Computed values

r2SCAN+U predicts that K₂NiIrO₆ (space group C2/c, #15) has a volume of 14.4 Å³/atom.

Experimentally, NaZnF3 (Pnma) has a volume of 11.72 Å³/atom (293 K, diffraction). GGA-PBE gives NaZnF3 (space group Pm-3m) a volume of 13.3 Å³/atom.

r2SCAN+rVV10 gives MgNi(OH)₆ (space group R3, #146) a volume of 7.0 Å³/atom.

As measured, HfGeO4 (I41/a) has a volume of 10.34 Å³/atom (diffraction). HSE06+D3 predicts that scheelite HfGeO₄ has a volume of 10.1 Å³/atom.

r²SCAN gives Cr3GeC (space group Cmcm) a volume of 11.8 Å³/atom.

r²SCAN predicts that CoH2 (space group Fm-3m) has a volume of 5.6 Å³/atom.

r2SCAN+rVV10 gives Ta₅NbS₄ (space group Aem2, #39) a volume of 18.2 Å³/atom.

Experiment gives Na4OI2 (I4/mmm) a volume of 24.67 Å³/atom (diffraction). GGA-PBE predicts that anti-Ruddlesden-Popper Na₄OI₂ has a volume of 25.5 Å³/atom.

As measured, Ca2SiO4 (P21/c) has a volume of 12.32 Å³/atom (diffraction). r²SCAN gives Ca₂SiO₄ (space group Fd3̄m, #227) a volume of 12.1 Å³/atom.

r2SCAN+D4 gives PBr3Cl14 (space group R3) a volume of 28.3 Å³/atom.

r²SCAN predicts that Cs3Ag3F13 (space group P1) has a volume of 19.7 Å³/atom.

r²SCAN gives U2O2Cl5 (space group C2/m) a volume of 27.1 Å³/atom.

r²SCAN predicts that LiAgCr₂O₄ (space group P3̄m1, #164) has a volume of 10.2 Å³/atom.

r2SCAN+U gives Cs₂TiVBr₆ (space group P3̄m1, #164) a volume of 33.3 Å³/atom.

HSE predicts that LiLuO₂ (space group P6₃mc, #186) has a volume of 12.5 Å³/atom.

r²SCAN predicts that LiCrMnGe (space group F-43m) has a volume of 13.7 Å³/atom.